We ran HSE06+D3 on GaAlS3 (C2/m) and found that its volume per atom is 18 A^3/atom.
We ran r2SCAN on monoclinic Cu3S4Zn2 (Pm) and found that its volume per atom is 18 A^3/atom.
When monoclinic Bi2CuKS4 (P2_1/m) is calculated with r2SCAN, the volume per atom is 25 A^3/atom. Measurements on Bi2CuKS4 (Cmc21) find a volume of 24.71 Å³/atom (diffraction).
We ran r2SCAN on rhombohedral OPScZn (R-3m) and found that its volume per atom is 15 A^3/atom.
When trigonal CuF4Na3 (P-3m1) is calculated with r2SCAN, the volume per atom is 13 A^3/atom.
We ran r2SCAN+rVV10 on Bi2Zr2S7 (R-3m) and found that its volume per atom is 24 A^3/atom.
When monoclinic CaCeLi6N4 (P2/m) is calculated with r2SCAN, the volume per atom is 10 A^3/atom.
When LaPoI (P21/c) is calculated with r2SCAN, the volume per atom is 42 A^3/atom.
We ran r2SCAN+rVV10 on Li3TaO4 (P2/c) and found that its volume per atom is 9 A^3/atom. When Li3TaO4 (P2/c) is measured, the volume is 9.40 Å³/atom (diffraction).
When monoclinic Na4O10Sb2Zn3 (Cm) is calculated with r2SCAN, the volume per atom is 12 A^3/atom.
We ran PBE on BaMo4P3 (P4/mmm) and found that its volume per atom is 19 A^3/atom.
When orthorhombic CdGeS4Sr (Ama2) is calculated with r2SCAN, the volume per atom is 25 A^3/atom.
When Ba4Pd11Cd2H2 (C2/m) is calculated with r2SCAN, the volume per atom is 20 A^3/atom.
When tetragonal CsP3Pt4 (P4/mmm) is calculated with r2SCAN+rVV10, the volume per atom is 20 A^3/atom.
When beta-thulium disilicate is calculated with r2SCAN, the volume per atom is 13 A^3/atom. Experiment gives Tm2Si2O7 (C2/m) a volume of 12.69 Å³/atom (293 K, diffraction).
When orthorhombic Cs2Cu2Te4Zr (C222) is calculated with r2SCAN, the volume per atom is 34 A^3/atom.
We ran r2SCAN+rVV10 on tetragonal Ca2N2Zn (I4/mmm) and found that its volume per atom is 16 A^3/atom. In experiments on it, the volume is 16.26 Å³/atom (diffraction).
When orthorhombic rhodium germanide is calculated with r2SCAN, the volume per atom is 15 A^3/atom. Experimentally, it has a volume of 15.01 Å³/atom (diffraction).
We ran r2SCAN+rVV10 on orthorhombic ClRhTe (Pmmn) and found that its volume per atom is 23 A^3/atom.
We ran r2SCAN on CsAlSiO4 (F-43m) and found that its volume per atom is 17 A^3/atom. Measurements on CsAlSiO4 (Pna21) find a volume of 16.22 Å³/atom (diffraction).
When Be9H4O7 (I-4m2) is calculated with r2SCAN+rVV10, the volume per atom is 7 A^3/atom.
When chalcopyrite zinc silicon phosphide is calculated with r2SCAN+rVV10, the volume per atom is 19 A^3/atom.
We ran r2SCAN on orthorhombic BaH4Ra (Pmc2_1) and found that its volume per atom is 20 A^3/atom.
We ran PBEsol on orthorhombic CsF4Ga (Pmmn) and found that its volume per atom is 16 A^3/atom.